Calculated properties

With r²SCAN, we obtain for Y2Pt4CdGa (P-3m1) an energy of formation of -1.03 eV per atom. Calculations on Sn4Mg4Te3Se5 (Cmm2) with rev-vdW-DF2 yield a mean electron mass of 0.30 electron masses. Calculations on Cd4AgAl3 (P4/mmm) with r²SCAN yield a volume of 19.2 Å³ per atom. Calculations on ordered Ta1.5Nb0.5W (Cmmm) with PBEsol yield an energy of formation of -0.06 eV per atom. Calculations on CuGe2P3 (Imm2) with LDA yield a bulk modulus of 93 GPa. Experiment gives CuGe2P3 (alloy, F-43m) a bulk modulus of 86.7 GPa. With EAM (force field), we obtain for Ti4FeCo3 (P4/mmm) a volume of 14.1 Å³ per atom. With r²SCAN+SOC, we obtain for Y5Cu4Al (P4/mmm) an energy of formation of -0.28 eV per atom. Calculations on CsYMnCl6 (P312) with PET-OMat-S (machine-learned potential) yield a volume of 34.9 Å³ per atom. Calculations on FeCoPt2Ni4 (P-4m2) with r²SCAN yield an energy of formation of -0.16 eV per atom. Calculations on C3H7PO2 (P-1) (at p = 1 GPa) with rVV10 yield a computed smallest direct gap of 3.911 eV. With PBEsol, we obtain for Ge3Si4C3 (R3m) (at 6 GPa) a density of states within about 0.2 eV of the Fermi level of 0.193 states/eV per atom. Calculations on Ba4AgAu2Bi (R3m) (ordered R3m structure with 25% unlike-atom pairs) with GAM (remark: doubtful: it includes the strain energy of another functional's geometry) yield an energy relative to the R-3m order of -4.108 meV/atom. Calculations on AgAlGeS4 (I-4) with r²SCAN (remark: without LO-TO splitting) yield a top optical phonon of 433 cm⁻¹. Calculations on Fe6Co2PtNi (P4mm) with WC yield a computed band gap of 0.00 eV. With LDA, we obtain for SnHg2STe2 (C2/m) a density of states within about 0.4 eV of the Fermi level of 0.323 states/eV per atom. Calculations on K2SnI6 (Fm-3m) with PET-MAD-S 1.6 (machine-learned potential) yield a longitudinal speed of sound in a polycrystal of 2.096 km/s, a transverse speed of sound in a polycrystal of 1.077 km/s and an elastic Debye temperature of 102.9 K.